wurtzite boron nitride, -0.5% biaxial strain in the (11-20) plane by r²SCAN => unit-cell edge length a 2.538 angstrom, unit cell dimension c 4.191 angstrom, volumetric mass density 3.516 g/cm³, average nearest-neighbour interatomic distance 1.555 angstrom, minimum first-shell distance around N 1.555 angstrom, distance from N to its farthest first-shell neighbor 1.570 angstrom [experiment: unstrained BN (wurtzite (B4), P63mc): a = 2.55, c = 4.215 Å (X-ray powder diffraction); unstrained BN (wurtzite, P63mc): density 3.49 g/cm³ (296 K)]
GaAl4N2P3 [I-4m2], +1.6% biaxial strain in the (001) plane by r²SCAN => unit-cell edge length a 3.637 angstrom, unit cell dimension c 24.12 angstrom, volumetric mass density 3.109 g/cm³, average nearest-neighbour interatomic distance 2.133 angstrom, minimum first-shell distance around Ga 2.304 angstrom, distance from Ga to its farthest first-shell neighbor 2.304 angstrom
1T-tin diselenide [No. 164], +4.5% uniaxial strain along [11-20] by r²SCAN+D3(BJ) => unit-cell edge length a 3.838 angstrom, unit cell dimension c 6.123 angstrom, volumetric mass density 5.729 g/cm³, average nearest-neighbour interatomic distance 2.683 angstrom, minimum first-shell distance around Sn 2.683 angstrom, distance from Sn to its farthest first-shell neighbor 2.755 angstrom [experiment: unstrained SnSe2 (P-3m1): a = 3.811, c = 6.137 Å (powder X-ray diffraction); unstrained SnSe2 (trigonal, P-3m1): density 6.01 g/cm³]
BaSr3Cl4Br4 [No. 107] by r²SCAN => unit-cell edge length a 7.295 angstrom, unit cell dimension c 14.55 angstrom, volumetric mass density 3.695 g/cm³, average nearest-neighbour interatomic distance 3.119 angstrom
Cs2RuClBr5 [I4mm] by PBEsol => unit-cell edge length a 7.372 angstrom, unit cell dimension c 10.57 angstrom, volumetric mass density 4.634 g/cm³, average nearest-neighbour interatomic distance 2.713 angstrom
InGaB2As3Sb [No. 8] by r²SCAN => unit-cell edge length a 12.73 angstrom, unit-cell parameter b 3.789 angstrom, unit cell dimension c 6.811 angstrom, volumetric mass density 5.658 g/cm³, average nearest-neighbour interatomic distance 2.227 angstrom, conventional unit cell angle β 99.05 °
TaWS3Se [No. 156] by r²SCAN+D3(BJ) => unit-cell edge length a 3.274 angstrom, unit cell dimension c 12.50 angstrom, volumetric mass density 7.731 g/cm³, average nearest-neighbour interatomic distance 2.455 angstrom
Sr4Br3Cl5 [No. 6] by r²SCAN => unit-cell edge length a 7.521 angstrom, unit-cell parameter b 4.634 angstrom, unit cell dimension c 11.09 angstrom, volumetric mass density 3.296 g/cm³, average nearest-neighbour interatomic distance 2.970 angstrom, conventional unit cell angle β 90.33 °
In4GaP5 [I-4] by r²SCAN => unit-cell edge length a 9.187 angstrom, unit cell dimension c 5.817 angstrom, volumetric mass density 4.625 g/cm³, average nearest-neighbour interatomic distance 2.462 angstrom
CaIrSn [No. 129], +1.5% biaxial strain in the (001) plane by r²SCAN => unit-cell edge length a 4.491 angstrom, unit cell dimension c 7.018 angstrom, volumetric mass density 8.237 g/cm³, average nearest-neighbour interatomic distance 2.833 angstrom, minimum first-shell distance around Ir 2.702 angstrom, distance from Ir to its farthest first-shell neighbor 2.702 angstrom
Mo2Ru3Ni [P3m1] by r²SCAN => unit-cell edge length a 2.721 angstrom, unit cell dimension c 12.89 angstrom, volumetric mass density 11.12 g/cm³, average nearest-neighbour interatomic distance 2.632 angstrom, minimum first-shell distance around Ru 2.570 angstrom, distance from Ru to its farthest first-shell neighbor 2.737 angstrom
C3BrN [No. 11], at 2 GPa by HSE06+D3 => unit-cell edge length a 4.951 angstrom, unit-cell parameter b 5.908 angstrom, unit cell dimension c 5.911 angstrom, volumetric mass density 2.521 g/cm³, average nearest-neighbour interatomic distance 1.298 angstrom, minimum first-shell distance around C 1.159 angstrom
Sb2O5 [Fdd2], +2% biaxial strain in the (001) plane by r²SCAN => unit-cell edge length a 9.206 angstrom, unit-cell parameter b 18.62 angstrom, average nearest-neighbour interatomic distance 1.919 angstrom
Ti2PdIn [P4/mmm] by PBEsol => unit-cell edge length a 3.948 angstrom, unit cell dimension c 4.247 angstrom, volumetric mass density 7.950 g/cm³, average nearest-neighbour interatomic distance 2.792 angstrom
Ca2Zn2SiGe [P-6m2] by PBEsol => unit-cell edge length a 4.214 angstrom, unit cell dimension c 8.064 angstrom, volumetric mass density 4.173 g/cm³, average nearest-neighbour interatomic distance 2.672 angstrom
NiAs-type barium oxide, -1.2% uniaxial strain along [1-100] by r²SCAN => unit-cell edge length a 3.759 angstrom, unit cell dimension c 6.624 angstrom, volumetric mass density 6.223 g/cm³, average nearest-neighbour interatomic distance 2.722 angstrom, minimum first-shell distance around Ba 2.722 angstrom, distance from Ba to its farthest first-shell neighbor 2.746 angstrom [experiment: unstrained BaO (halite, Fm-3m): density 6.09 g/cm³ (calculated from molar volume)]
Ta4Nb4NiPd3 [I4mm], at 3 GPa by r²SCAN => unit-cell edge length a 4.610 angstrom, unit cell dimension c 18.44 angstrom, volumetric mass density 12.48 g/cm³, average nearest-neighbour interatomic distance 2.710 angstrom, minimum first-shell distance around Nb 2.783 angstrom, distance from Nb to its farthest first-shell neighbor 3.290 angstrom
chlorine azide [No. 36] by HSE06+D3 => unit-cell edge length a 5.757 angstrom, unit-cell parameter b 11.75 angstrom, volumetric mass density 1.737 g/cm³, average nearest-neighbour interatomic distance 1.305 angstrom, minimum first-shell distance around Cl 1.719 angstrom, distance from Cl to its farthest first-shell neighbor 1.719 angstrom
La2AuZnSi2 [No. 187] by PBEsol => unit-cell edge length a 4.250 angstrom, unit cell dimension c 8.578 angstrom, volumetric mass density 7.381 g/cm³, average nearest-neighbour interatomic distance 2.717 angstrom
L-Mg2NF by r²SCAN => unit-cell edge length a 4.173 angstrom, unit cell dimension c 10.05 angstrom, volumetric mass density 3.097 g/cm³, average nearest-neighbour interatomic distance 2.120 angstrom [experiment: a = 4.186, c = 10.042 Å (tetragonal, powder X-ray diffraction), density 3.07 g/cm³ (tetragonal, X-ray density, powder X-ray diffraction)]
CdS [P42/mnm], -3.6% uniaxial strain along [110] by r²SCAN => unit-cell edge length a 7.033 angstrom, unit cell dimension c 4.258 angstrom, volumetric mass density 4.561 g/cm³, average nearest-neighbour interatomic distance 2.509 angstrom, minimum first-shell distance around S 2.501 angstrom, distance from S to its farthest first-shell neighbor 2.579 angstrom [experiment: unstrained CdS (phase not stated): density 4.82 g/cm³ (single crystal, hexagonal, class 6mm)]
zinc-blende BeS [F-43m], at 4.5 GPa by r²SCAN => unit-cell edge length a 4.800 angstrom, volumetric mass density 2.467 g/cm³, average nearest-neighbour interatomic distance 2.078 angstrom, minimum first-shell distance around S 2.078 angstrom, distance from S to its farthest first-shell neighbor 2.078 angstrom, volumetric strain -4.170 % [experiment: BeS (cubic, F-43m) at ambient pressure: density 2.36 g/cm³ (298 K); BeS (sphalerite, F-43m) at ambient pressure: a = 4.86 Å (powder)]
Ca4La4IrRu [No. 139], +0.5% biaxial strain in the (001) plane by r²SCAN => unit-cell edge length a 7.902 angstrom, unit cell dimension c 11.79 angstrom, volumetric mass density 4.551 g/cm³, average nearest-neighbour interatomic distance 3.037 angstrom, minimum first-shell distance around Ru 2.758 angstrom, distance from Ru to its farthest first-shell neighbor 2.972 angstrom
cotunnite hafnium oxide, +2.4% biaxial strain in the (001) plane by r²SCAN => unit-cell edge length a 5.674 angstrom, unit-cell parameter b 3.396 angstrom, unit cell dimension c 6.340 angstrom, volumetric mass density 11.45 g/cm³, average nearest-neighbour interatomic distance 2.119 angstrom, minimum first-shell distance around Hf 2.116 angstrom [experiment: unstrained HfO2 (phase not stated): density 10.108 g/cm³ (X-ray diffraction)]